Computed values

compound; symmetry; system; method; remark; result; measured
BiBr2I; C2/m; -; LDA; doubtful: it includes the strain energy of another functional's geometry; E_f -0.9 eV atom⁻¹; -
monoclinic CsH3Cu2S2O10; C2/m; -; AM05; -; cell volume per atom 13 Å^3/atom; -
tetragonal BaVNiP2; I-4m2; (001)-plane biaxial strain: -2%; PBEsol+SOC; -; calculated band gap E_g 0.0 eV; -
trigonal In3LaAs2; P-3m1; -; r²SCAN; -; calculated band gap E_g 0.0 eV; -
tetragonal TiMo2Al2; P4/mbm; -; r2SCAN+SOC; -; E_f -0.3 eV atom⁻¹; -
cubic Cs2LiRhF6; Fm-3m; -; PBEsol; -; bulk elastic modulus 43 GPa; -
rhombohedral InGa4Al2As7; R3m; using the InGa4Al2P7 cell parameters; HSE06; -; calculated minimum direct band gap 1.790 eV; -
Cd5SSeTe3; R3m; +4.5% biaxial strain in the (0001) plane, other dimensions held; Stillinger-Weber (force field); -; "E_strained − E_unstrained 41.44 meV/atom; average in-plane stress (σ_xx + σ_yy)/2 (tensile > 0) 4.446 GPa"; -
tetragonal Ir2PtNi; P4/mmm; -; optB88-vdW; -; "electronic density of states near the Fermi level (within about 0.2 eV) 1.256 states/eV per atom; average electron speed at the Fermi level 3.661 10⁵ m/s"; -
trigonal HfTi3Si2C6; P3m1; -; rSCAN; -; calculated minimum direct band gap 1.104 eV; -
tetragonal YCrGa5; P4/mmm; ferromagnetically ordered; LDA; -; "electronic density of states near the Fermi level (within about 0.4 eV) 0.464 states/eV per atom; electron spin polarization in an energy window around E_F -12.14 %; largest single-site spin moment (m_max) 1.929 μB"; -
hexagonal La2O2S; -; (0001)-plane biaxial strain: +1.5%; MACE-MPA-0 (machine-learned potential); -; cell volume per atom 20 Å^3/atom; unstrained La2O2S (P-3m1): volume 19.70 Å³/atom (diffraction)
Y2Mg3Si2; C2/m; -; r2SCAN+rVV10; -; cell volume per atom 22 Å^3/atom; -
orthorhombic Mn3Fe2Co2; Fmmm; at 3 GPa; PBEsol; -; cell volume per atom 11 Å^3/atom; -
rhombohedral CaCu4P2; R-3m; -; PBEsol+D3(BJ); -; electronic density of states near the Fermi level (within about 0.2 eV) 0.209 states/eV per atom; -
triclinic C16H8N2; P-1; -; r2SCAN+D3(BJ); -; directional harmonic mean hole mass ⟨1/m_h*⟩⁻¹ 3.014 m0; -
tetragonal YbFCl; P4/nmm; at 12 GPa; SCAN; -; cell volume per atom 14 Å^3/atom; -
tetragonal Sc4HfCd5; P4/mmm; -; MACE-MPA-0 (machine-learned potential); -; "C44 61.60 GPa; Poisson's ratio (Voigt–Reuss–Hill average) 0.307; polycrystalline longitudinal elastic wave velocity v_l 4.046 km/s; aggregate shear-wave velocity V_S 2.135 km/s; Debye temperature derived from elastic moduli 253.3 K"; -
tetragonal MnPt5Zn4; P4/mmm; -; rVV10; -; "electronic density of states near the Fermi level (within about 0.2 eV) 0.294 states/eV per atom; electron spin polarization in an energy window around E_F -7.14 %; Voigt–Reuss–Hill shear modulus 60.52 GPa; VRH Young's modulus 161.8 GPa; C11 271.2 GPa; C12 94.43 GPa"; -
Cs2MgI4; P21/m; -; PBEsol; -; "density 4.000 g/cm3; mean nearest-neighbor separation 3.024 Å; a-axis lattice constant 7.888 Å; unit-cell edge length b 8.248 Å; cell parameter along the c axis 10.82 Å; β (conventional cell) 109.8 degrees"; -
orthorhombic Sc2S3; Fddd; under uniaxial strain of +1.6% in the [001] direction; SevenNet-l3i5 (machine-learned potential); -; cell volume per atom 22 Å^3/atom; -
orthorhombic Y4SiPTeSe; Imma; C2/m-type order, 100% pairs of dissimilar atoms; r²SCAN; -; cell volume per atom 26 Å^3/atom; -
Co2ZnGa; I4/mmm; -; HSE06; doubtful: it includes the strain energy of another functional's geometry; E_f -0.1 eV atom⁻¹; -
cubic MgNbFeAl; F-43m; -; PET-OMat-S (machine-learned potential); -; cell volume per atom 15 Å^3/atom; -